Mg(BH4)2 (space group P42nm, #102) was studied in r2SCAN+rVV10, where its density equals 0.97 g/cm^3, its energy relative to the most stable decomposition products equals 25 meV per atom and its cohesive energy Ec equals 3.23 eV per atom. Experiment gives it a density of 0.987 g/cm³ (δ).
Within r²SCAN, the mercury tin selenide Hg2SnSe4 (space group I-4, #82) is found to have a calculated minimum direct band gap of 0.62 eV.
Co2FeGa intermetallic (space group Pm-3m, #221) was studied in PBE, where its E_form equals -0.19 eV per atom. Measurements on Co2FeGa (Fm-3m) find a formation enthalpy of -103.2 kJ/mol (powder, 298 K, high-temperature direct synthesis calorimetry).
the potassium mercury arsenide K4HgAs2 (space group R-3m, #166) was studied in HSE06, where its calculated minimum direct band gap equals 1.49 eV.
Within r²SCAN, the sodium mercury tin sulfide Na2HgSnS4 (space group I-42m, #121) is found to have an atomic volume of 26.9 Å^3/atom.
AlPO3 (space group R-3) was studied in r2SCAN+rVV10, where its density equals 3.07 g/cm^3, its energy relative to the most stable decomposition products equals 270 meV per atom and its cohesive energy Ec equals 5.65 eV per atom.
Within r²SCAN, the rubidium beryllium fluoride RbBe2F5 (space group P321, #150) is found to have a magnetic moment per atom of 0.00 Bohr magnetons per atom.
Within r²SCAN, Li3AlF6 (space group R-3) is found to have an E_form of -3.45 eV per atom. Measurements on Li3AlF6 (rhomb) find a formation enthalpy of -3376.5 kJ/mol (298 K).